Formula & Space group & System & Method & Theoretical smallest valence-to-conduction band gap at the same k-point [eV] & lab value \\
\hline
trigonal YScAlN$_3$ & P3m1 & (11$\bar{2}$0) slab, 6.3 Å thick film & PBE & 1.406 & - \\
cubic scandium nitride & - & - & HSE06+D3(BJ) & 2.020 & smallest direct gap 2.1 eV (rock-salt) \\
monoclinic HfZrSe$_4$ & P2$_1$/m & - & GLLB-SC & 0.912 & - \\
β-copper aluminum oxide & - & (100) slab, 10.4 Å thick film & PBEsol & 1.557 & - \\
rutile-type silica & - & (110) slab, 14.8 Å thick film & HSE06@PBE & 5.862 & bulk SiO2 (P42/mnm): optical gap 8.75 eV (single crystal, 290 K, optical absorption threshold) \\
wurtzite ZnO & P63mc & (10-10) surface, 11.2 Å film & HSE06@PBE & 2.572 & bulk ZnO (P63mc): band gap 3.37 eV (powder, 10 K, photoluminescence) \\
BiSbS3 & P21/m & sheet, 2 layers & HSE06@PBE & 1.166 & - \\
orthorhombic Na$_5$LiC$_6$ & Imm2 & (010) slab, 6.1 Å thick film & HSE06@PBE & 4.681 & - \\
Ge$_4$H & - & atomically thin sheet, outermost H replaced by F & HSE06 & 0.842 & - \\
MoSeTe & P-3m1 & sheet, 4 layers & PBE+D3(BJ) & 1.295 & - \\
4H-SnS2 & P63mc & sheet, 3 layers & HSE06@PBE & 2.372 & bulk SnS2 (CdI2 type, P-3m1): smallest direct gap 2.88 eV (single crystal, forbidden direct transitions, optical absorption) \\
trigonal Ca$_2$SbCl & P3m1 & (11$\bar{2}$0) slab, 9.2 Å thick film & HSE06@PBE & 1.906 & - \\